[SevenNet-0 (machine-learned potential)] PbSi3C4 (R3m): elastic tensor component C44 = 31.04 GPa, Poisson's ratio (Hill) = 0.323, speed of sound (longitudinal, polycrystalline) = 6.439 km s⁻¹, S-wave velocity of the polycrystalline material = 3.289 km s⁻¹, Debye temperature from elastic constants = 476.0 K
[MACE-MPA-0 (machine-learned potential)] AlIr2Ti (P4/mmm, #123), in the unit cell of TiCo2Al: elastic tensor component C44 = 187.5 GPa, Poisson's ratio (Hill) = 0.338, speed of sound (longitudinal, polycrystalline) = 6.332 km s⁻¹, S-wave velocity of the polycrystalline material = 3.131 km s⁻¹, Debye temperature from elastic constants = 453.1 K
[GGA-PBEsol] Cd3Na2Te4 (P-43m, #215): elastic tensor component C44 = 8.31 GPa
[SevenNet-l3i5+D3(BJ) (machine-learned potential)] Cd3Mg3SSe5 (P3m1, #156): elastic tensor component C44 = 12.62 GPa, Poisson's ratio (Hill) = 0.370, speed of sound (longitudinal, polycrystalline) = 4.005 km s⁻¹, S-wave velocity of the polycrystalline material = 1.820 km s⁻¹, Debye temperature from elastic constants = 204.1 K
[GFN1-xTB (tight binding)] ordered GaP0.2As0.6Sb0.2 (R3m, #160): elastic tensor component C44 = 24.73 GPa, Poisson's ratio (Hill) = 0.307, empirically predicted hardness HV = 3.924 GPa, speed of sound (longitudinal, polycrystalline) = 4.365 km s⁻¹, S-wave velocity of the polycrystalline material = 2.305 km s⁻¹, Debye temperature from elastic constants = 263.6 K
[MACE-MPA-0 (machine-learned potential)] IPbScSe2 (I-4m2, #119): elastic tensor component C44 = 9.26 GPa
[GGA-PBEsol] ZrAs (Fm-3m): elastic tensor component C44 = 36.51 GPa
[MACE-MPA-0+D3(BJ) (machine-learned potential)] CdMgSe3Zn (P3m1, #156): elastic tensor component C44 = 13.08 GPa, Poisson's ratio (Hill) = 0.357, speed of sound (longitudinal, polycrystalline) = 3.934 km s⁻¹, S-wave velocity of the polycrystalline material = 1.853 km s⁻¹, Debye temperature from elastic constants = 210.0 K
[SevenNet-l3i5 (machine-learned potential)] HgInO (P4/mmm, #123) (remark: doubtful: it relaxed to a cell whose proportions differ from the given one's by over 8%): elastic tensor component C44 = 10.47 GPa
[EAM (force field)] Co2Fe3Pt (P-3m1, #164): elastic tensor component C44 = 69.03 GPa
[PET-OMAD-S (machine-learned potential)] AlN2Y (P3m1, #156): elastic tensor component C44 = 11.18 GPa, Poisson's ratio (Hill) = 0.409, speed of sound (longitudinal, polycrystalline) = 6.080 km s⁻¹, S-wave velocity of the polycrystalline material = 2.380 km s⁻¹, Debye temperature from elastic constants = 332.5 K
[GGA-PBEsol] Cu3Au-type InPt3: elastic tensor component C44 = 97.48 GPa, Poisson's ratio (Hill) = 0.350, speed of sound (longitudinal, polycrystalline) = 4.260 km s⁻¹, S-wave velocity of the polycrystalline material = 2.045 km s⁻¹, Debye temperature from elastic constants = 272.1 K; vs experimental value: Debye temperature = 272 K (Cu3Au type, calorimetric, extrapolated to 0 K)
[PET-MAD-S 1.6 (machine-learned potential)] TiTaRu2 (P4/mmm): elastic tensor component C44 = 85.94 GPa, Poisson's ratio (Hill) = 0.294, speed of sound (longitudinal, polycrystalline) = 4.752 km s⁻¹, S-wave velocity of the polycrystalline material = 2.568 km s⁻¹, Debye temperature from elastic constants = 344.1 K
[PET-OMAD-S (machine-learned potential)] In3P2Sb (P3m1, #156): elastic tensor component C44 = 23.19 GPa, Poisson's ratio (Hill) = 0.302, empirically predicted hardness HV = 3.690 GPa, speed of sound (longitudinal, polycrystalline) = 4.079 km s⁻¹, S-wave velocity of the polycrystalline material = 2.172 km s⁻¹, Debye temperature from elastic constants = 237.3 K
[SevenNet-0 (machine-learned potential)] CoMnPd (P3m1, #156): elastic tensor component C44 = 72.89 GPa, Poisson's ratio (Hill) = 0.348, speed of sound (longitudinal, polycrystalline) = 6.318 km s⁻¹, S-wave velocity of the polycrystalline material = 3.051 km s⁻¹, Debye temperature from elastic constants = 443.8 K
[MACE-MPA-0 (machine-learned potential)] Cr2TaW2 (I4/mmm, #139): elastic tensor component C44 = 69.57 GPa
[GGA-PBE] HfO6PbSr2 (P4/mmm, #123): elastic tensor component C44 = 59.92 GPa, Poisson's ratio (Hill) = 0.265, speed of sound (longitudinal, polycrystalline) = 5.679 km s⁻¹, S-wave velocity of the polycrystalline material = 3.210 km s⁻¹, Debye temperature from elastic constants = 432.1 K
[MACE-MPA-0 (machine-learned potential)] Co4IrSi10 (I4/mmm, #139): elastic tensor component C44 = 92.33 GPa
[MACE-MPA-0 (machine-learned potential)] HgBe2S3 (P63mc): elastic tensor component C44 = 29.91 GPa
[GGA-PBE] fcc copper: elastic tensor component C44 = 77.72 GPa, Poisson's ratio (Hill) = 0.338, speed of sound (longitudinal, polycrystalline) = 4.830 km s⁻¹, S-wave velocity of the polycrystalline material = 2.390 km s⁻¹, Debye temperature from elastic constants = 348.9 K; vs experimental value: C44 = 75.42 GPa (295 K, reviewed average of published adiabatic measurements), Poisson's ratio = 0.34 (polycrystal, 295 K), longitudinal speed of sound = 4.7 km/s (polycrystal, 293 K), transverse speed of sound = 2.27 km/s (298 K), Debye temperature = 344 K (calorimetric, limit T to 0 K)
[PET-OMat-S (machine-learned potential)] Al3N2P (P3m1, #156): elastic tensor component C44 = 77.56 GPa
[PET-OMAD-S (machine-learned potential)] ordered Ta0.4Nb0.6C (R-3m, #166): elastic tensor component C44 = 182.5 GPa, Poisson's ratio (Hill) = 0.286, speed of sound (longitudinal, polycrystalline) = 6.695 km s⁻¹, S-wave velocity of the polycrystalline material = 3.664 km s⁻¹, Debye temperature from elastic constants = 546.9 K
[SevenNet-l3i5 (machine-learned potential)] Al3Cu3Rh2 (P-6m2, #187): elastic tensor component C44 = 15.18 GPa
[MACE-MPA-0 (machine-learned potential)] AuI6Rb2Sb (P4/mmm, #123): elastic tensor component C44 = 3.32 GPa, Poisson's ratio (Hill) = 0.333, speed of sound (longitudinal, polycrystalline) = 2.261 km s⁻¹, S-wave velocity of the polycrystalline material = 1.132 km s⁻¹, Debye temperature from elastic constants = 106.6 K
[MACE-MPA-0 (machine-learned potential)] ordered Ga0.2Al0.8As0.8P0.2 (R3m, #160): elastic tensor component C44 = 32.11 GPa
[PET-OMat-S (machine-learned potential)] Co6Mn (P-3m1, #164): elastic tensor component C44 = 88.60 GPa, Poisson's ratio (Hill) = 0.085, speed of sound (longitudinal, polycrystalline) = 4.990 km s⁻¹, S-wave velocity of the polycrystalline material = 3.360 km s⁻¹, Debye temperature from elastic constants = 496.3 K
[PET-MAD-S 1.6 (machine-learned potential)] Ta2Nb3VN6 (P3m1): elastic tensor component C44 = 211.1 GPa, Poisson's ratio (Hill) = 0.200, speed of sound (longitudinal, polycrystalline) = 7.540 km s⁻¹, S-wave velocity of the polycrystalline material = 4.618 km s⁻¹, Debye temperature from elastic constants = 693.2 K
[PET-OMat-S+D3(BJ) (machine-learned potential)] bismuth pentafluoride (I4/m, #87): elastic tensor component C44 = 13.36 GPa, Poisson's ratio (Hill) = 0.195
[SevenNet-l3i5 (machine-learned potential)] InO7ScZn4 (P6_3/mmc, #194): elastic tensor component C44 = 42.22 GPa, Poisson's ratio (Hill) = 0.345, speed of sound (longitudinal, polycrystalline) = 6.116 km s⁻¹, S-wave velocity of the polycrystalline material = 2.976 km s⁻¹, Debye temperature from elastic constants = 424.8 K
[PET-OMat-S (machine-learned potential)] Cd2HgSTe2 (P3m1, #156): elastic tensor component C44 = 12.71 GPa, Poisson's ratio (Hill) = 0.335, speed of sound (longitudinal, polycrystalline) = 3.075 km s⁻¹, S-wave velocity of the polycrystalline material = 1.533 km s⁻¹, Debye temperature from elastic constants = 159.7 K
[MACE-MPA-0 (machine-learned potential)] MgZn2Se3 (P3m1): elastic tensor component C44 = 18.60 GPa, Poisson's ratio (Hill) = 0.315, speed of sound (longitudinal, polycrystalline) = 4.336 km s⁻¹, S-wave velocity of the polycrystalline material = 2.253 km s⁻¹, Debye temperature from elastic constants = 257.1 K
[SevenNet-0 (machine-learned potential)] NbRu5Ta2Ti2 (P4/mmm, #123): elastic tensor component C44 = 36.29 GPa, Poisson's ratio (Hill) = 0.432, speed of sound (longitudinal, polycrystalline) = 4.917 km s⁻¹, S-wave velocity of the polycrystalline material = 1.702 km s⁻¹, Debye temperature from elastic constants = 230.8 K